[WC] monoclinic Al3As6Ga4InP2 (Cm): computed band gap = 0.99 eV
[DFT-r2SCAN] ScMnSnN (P-6m2): computed band gap = 0.00 eV
[r²SCAN50] monoclinic K4NiPdSe4 (C2/m), fixed K4NiPdTe4 cell: computed band gap = 3.42 eV
[sX-LDA] InAl3As4 (Pmm2): computed band gap = 1.67 eV
[HISS+SOC] tetragonal Al3AuTi4 (P4/mmm), fixed Ti4AuIn3 cell: computed band gap = 0.00 eV
[DFT-PBEsol] tetragonal Mg2ScTa2 (I4/mmm): computed band gap = 0.00 eV
[r²SCAN+rVV10+SOC] trigonal Ca3HfRh8 (P3m1): computed band gap = 0.00 eV
[HSE06@PBE] trigonal CdPbS2 (P3m1), pressurized to 2 GPa: computed band gap = 1.67 eV
[DFT-r2SCAN] orthorhombic CLu4Se3 (Cmmm), fixed Lu4CS3 cell: computed band gap = 0.00 eV
[r²SCAN+rVV10] orthorhombic PbSeSnTe (Amm2): computed band gap = 0.15 eV
[HSE06+D3] rhombohedral BaIn2O4 (R-3m), sheared by +5.4% between the [1-100] and [11-20] axes: computed band gap = 2.39 eV; vs observed: unstrained BaIn2O4 (monoclinic, P21/c): band gap = 2.8 eV (powder, diffuse reflectance)
[DFT-PBEsol] trigonal Mo3Nb2Ta4 (P-3m1): computed band gap = 0.00 eV
[DFT-r2SCAN] tetragonal Fe4NiPd3 (I4/mmm), +1.6% biaxial strain parallel to (001): computed band gap = 0.00 eV
[rev-vdW-DF2+SOC] tetragonal AlCo4Ta3 (P4/mmm): computed band gap = 0.00 eV
[PBEsol+SOC] tetragonal Al5CoCu2Ni2 (P4mm): computed band gap = 0.00 eV
[DFT-PBEsol] cubic Ba2CdO6W (Fm-3m), fixed Ba2ZnWO6 cell: computed band gap = 2.83 eV
[rev-vdW-DF2] trigonal Br6Li2Sn (P-31m): computed band gap = 1.56 eV
[AM05] monoclinic GeSc4Se3 (P2/c): computed band gap = 0.00 eV
[DFT-HSE06] orthorhombic Al2Bi3Lu3N (Fmm2), fixed Lu3Sc3Al2N cell: computed band gap = 0.00 eV
[DFT-PBEsol] orthorhombic Al5Ir6Li (Cmmm): computed band gap = 0.00 eV
[vdW-DF-cx] monoclinic C2O4Sn (C2/c), -1.5% biaxial (001) strain at constant perpendicular cell length: computed band gap = 2.41 eV
[DFT-HSE06] tetragonal InO4V (I41/a), sheared by +4.5% between the [100] and [001] axes: computed band gap = 3.20 eV
[HISS] SrCa3Ag4 (P3m1): computed band gap = 0.00 eV
[DFT-r2SCAN] monoclinic Co2NiSi3Ti3 (Cm): computed band gap = 0.00 eV
[HSE06+D3(BJ)] rhombohedral Sc6SnTe10 (R-3m): computed band gap = 0.60 eV
[DFT (LDA)] MgO3Si ilmenite: computed band gap = 6.22 eV; vs observed: MgO3Si (enstatite, Pbca): band gap = 8.8 eV (300 K, normal-incidence specular reflectance)
[DFT-r2SCAN] orthorhombic Ca2O4Pt (Cmmm): computed band gap = 1.62 eV
[DFT-PBEsol] tetragonal Rh3V2 (I4/mmm): computed band gap = 0.00 eV
[HSE12] triclinic Cl5LiSn2 (P1), +3% biaxial strain parallel to (001): computed band gap = 3.42 eV
[DFT-HSE06] monoclinic AgAu3Ge (C2/c), fixed AgAu3Sn cell: computed band gap = 0.00 eV
[DFT-r2SCAN] trigonal CsKSeTe (P3m1), -1.2% uniaxial strain parallel to [11-20]: computed band gap = 0.92 eV
[DFT-HSE06] monoclinic CsGe2H6K (Pm): computed band gap = 3.20 eV